Computed values

DFT-PBEsol run on Cd₂Mg₄Se₅Te (P1) finished: average volume per atom = 27.8 Å³ per atom
DFT (LDA) run on chalcopyrite cadmium germanium phosphide finished: average volume per atom = 21.5 Å³ per atom; vs experimental value: volume = 22.15 Å³/atom (diffraction)
non-SCC DFTB (tight binding) run on beta-cristobalite SiO2 (I-42d) finished: average volume per atom = 14.1 Å³ per atom; vs experimental value: SiO2 (P3221): volume = 12.55 Å³/atom (diffraction)
DFT-r2SCAN run on AgGaGeSe₄ (I4̄) finished: average volume per atom = 25.5 Å³ per atom
DFT-r2SCAN run on antiperovskite OSnSr₃ (Pm3̄m), +2.4% isotropic strain within the (001) plane finished: average volume per atom = 28.2 Å³ per atom
DFT-r2SCAN run on Au₃Y₄Zn (P4/mmm) finished: average volume per atom = 22.9 Å³ per atom
r2SCAN-L run on CaO₂Sr (P4/mmm), at a pressure of 2 GPa finished: average volume per atom = 15.3 Å³ per atom
vdW-DF-C09 run on CdF₆MgRb₂ (Fm3̄m) finished: average volume per atom = 15.2 Å³ per atom
r2SCAN+rVV10+SOC run on As₃Ga₂In₂P (P3m1) finished: average volume per atom = 24.6 Å³ per atom
DFT-r2SCAN run on Rb2V2BrCl5 (Amm2) (remark: not the ground state; doubtful: the run may have ended in a false, metastable or unconverged electronic or spin state) finished: average volume per atom = 25.9 Å³ per atom
MS0 run on BaLu₂O₄ (Fd3̄m) finished: average volume per atom = 16.7 Å³ per atom
PET-OMat-S (machine-learned potential) run on lithium tetraiodoaluminate (I4̄) finished: average volume per atom = 44.9 Å³ per atom
PET-OMat-S+D3(BJ) (machine-learned potential) run on Ca₃SSe₂ (P3̄m1) finished: average volume per atom = 24.4 Å³ per atom
PET-MAD-S 1.6+D3(BJ) (machine-learned potential) run on Bi6S2Se2Te5 (C2/m) finished: average volume per atom = 32.0 Å³ per atom
DFT-HSE06 run on Cs₂I₆MnSr (Fm3̄m) finished: average volume per atom = 46.2 Å³ per atom
DFT-HSE06 run on Ge₃SeTe₂ (P3m1), -1.2% isotropic strain within the (0001) plane finished: average volume per atom = 25.8 Å³ per atom
MACE-MPA-0 (machine-learned potential) run on hexagonal tungsten disilicide, uniaxial strain ε = +1% along [11̄00] finished: average volume per atom = 13.5 Å³ per atom; vs experimental value: unstrained WSi2 (I4/mmm): volume = 13.48 Å³/atom (diffraction)
DFT-r2SCAN run on Ir₂Mg₃Rh (P4/mmm) finished: average volume per atom = 14.8 Å³ per atom
DFT-r2SCAN run on CsGaI₅K₃ (P1) finished: average volume per atom = 46.4 Å³ per atom
r2SCAN+D3(BJ) run on Ba₄GeO₈Si (Pmn2₁), at a pressure of 16 GPa finished: average volume per atom = 14.0 Å³ per atom
DFT-r2SCAN run on Ba3PbTa2O9 (P-3m1) finished: average volume per atom = 15.9 Å³ per atom
PET-OMAD-S (machine-learned potential) run on ScY₂Zn₃ (P4/mmm) finished: average volume per atom = 20.5 Å³ per atom
PET-OMat-S (machine-learned potential) run on AlGa₂N₅Sc₂ (R3m) finished: average volume per atom = 12.7 Å³ per atom
DFT-PBEsol run on AgHgNaSeSiTe₃ (P1) finished: average volume per atom = 29.2 Å³ per atom